* A15 V3Co, +3% [110] uniaxial strain, lateral dimensions fixed: HSE03 strain energy per atom 12.65 meV atom⁻¹, uniaxial tensile stress (negative in compression) 10.92 GPa
* Be3Zn4S5Se2 in R3m, strained +6.75% in shear between [1-100] and [0001]: HSE06 mean NN distance 2.224 angstrom, d_min(Be–first shell) 2.085 angstrom, distance from beryllium to the furthest atom in its first coordination sphere 2.284 angstrom
* CsCrSO6 in P312: evGW0@r2SCAN computed electronic band gap 2.17 eV
* niobium molybdenum rhenium selenide (Nb2MoReSe8) in P3m1, lattice fixed to that of Nb2MoReS8: rVV10 computed electronic band gap 0.00 eV
* GeAsSe in Pnna, +4.5% [100] uniaxial strain, lateral dimensions fixed: rev-vdW-DF2 computed electronic band gap 1.04 eV
* ordered CdS0.8Te0.2 in I-4: HSE06 electron band mass 0.15 m₀
* B6As5Sb in Pm: GFN1-xTB (tight binding) bulk modulus 151 GPa
* yttrium tungsten nitride (YWN3) in P21/m: HSE06 computed electronic band gap 2.34 eV
* intermetallic Ni3CoInBi in P-6m2: HSE06 (remark: without LO-TO splitting) maximum zone-center phonon frequency (no LO-TO splitting) 244 1/cm
* gold vanadium fluoride (AuVF6) in R-3, [0001] axis strained uniaxially by +3%: PBEsol+U mean atomic volume 13.1 Å3/atom
* Ge2S3H2 in R-3, at 6 GPa: RS-DDH computed electronic band gap 3.01 eV
* intermetallic IrRhPt4Al8 in P2/m: SCAN electronic DOS in a window of about ±0.4 eV centered on the Fermi energy 0.147 states/eV per atom
* niobium vanadium chloride (NbVCl6) in Fm-3m: SCAN magnetic moment 0.25 μ_B/atom
* Ti2Cu2GeSiSb2 in P-4m2: PET-OMat-S (machine-learned potential) bulk modulus 96 GPa
* C4H10N2O4 in P212121, 2 GPa: r2SCAN+rVV10 mean atomic volume 7.2 Å3/atom; vs expt.: C4H10N2O4 (P212121) at ambient pressure: volume = 8.11 Å³/atom (diffraction)
* Sr2NCl in R-3m, lattice fixed to that of Ca2NCl: PET-OMat-S (machine-learned potential) lowest zone-centre optic mode frequency (negative when imaginary) 135.5 1/cm
* intermetallic MnCd2 in P4/mmm, lattice fixed to that of MnAl2: PBEsol+SOC magnetic moment 0.74 μ_B/atom
* intermetallic La3Tl in Pm-3m: PBEsol+SOC computed electronic band gap 0.00 eV; vs expt.: band gap = 0 eV (L1_2, AuCu3 type, a metal, no gap)
* aluminum antimonide (AlSb): B3LYP computed electronic band gap 2.40 eV; vs expt.: band gap = 1.63 eV (zincblende)
* Sr4N2FI in R-3m, lattice fixed to that of Sr4N2FBr: HSE06 computed electronic band gap 2.80 eV
* Nb2SnO6 in C2/c: r2SCAN ΔHf -2.64 eV per atom
* SnTa3Se6Te2 in P3m1, 4.5 GPa: r2SCAN+rVV10 electronic DOS in a window of about ±0.4 eV centered on the Fermi energy 0.509 states/eV per atom
* BeZnSeTe in Pmm2, -1% biaxial strain in the (010) plane: r2SCAN distance from tellurium to the furthest atom in its first coordination sphere 2.580 angstrom, perpendicular strain ε⊥ along the (010) normal 0.619 %
* In2Cu3SnSb3 in Cm, +1.5% uniaxial strain along [010]: PET-MAD-S 1.6 (machine-learned potential) strain energy per atom 0.364 meV atom⁻¹, uniaxial tensile stress (negative in compression) 0.256 GPa
* potassium rubidium silver bromide (KRb5Ag2Br4) in C2/m: PET-MAD-S 1.6 (machine-learned potential) lowest zone-centre optic mode frequency (negative when imaginary) 22.21 1/cm
* ScP in P-6m2: SOGGA mean atomic volume 18.8 Å3/atom; vs expt.: ScP (Fm-3m): volume = 18.74 Å³/atom (diffraction)
* Ni3Cd in Pmm2: HSE06 (remark: doubtful: it includes the strain energy of another functional's geometry) ΔHf 0.07 eV per atom
* Fe2PdPtTe8 in C2/m: MACE-MPA-0 (machine-learned potential) mean atomic volume 25.5 Å3/atom
* intermetallic Ru5Ni4 in I4/mmm: OFR2 (remark: doubtful: it includes the strain energy of another functional's geometry) ΔHf 0.12 eV per atom
* Al4ZrGeS10 in Amm2, under biaxial strain of +1% in the (100) plane: PBEsol mean atomic volume 20.8 Å3/atom
* C4H12F4O2S2Sn2 in P-1: HSE06+D3 mean atomic volume 12.1 Å3/atom; vs expt.: volume = 11.90 Å³/atom (100 K, diffraction)
* α-U: r2SCAN electronic DOS in a window of about ±0.2 eV centered on the Fermi energy 1.951 states/eV per atom, Fermi-surface average of vF 3.013 10⁵ m/s, shear modulus (VRH average) 122.1 GPa, Young's modulus E in the Hill approximation 292.7 GPa, Poisson's ratio νH in the Hill approximation 0.199, polycrystalline P-wave velocity 4.013 km s⁻¹; vs expt.: shear modulus = 73.1 GPa (polycrystal, 298 K), Young's modulus = 205 GPa (α, dynamic method), Poisson's ratio = 0.23 (298 K), longitudinal speed of sound = 3370 m/s (293 K)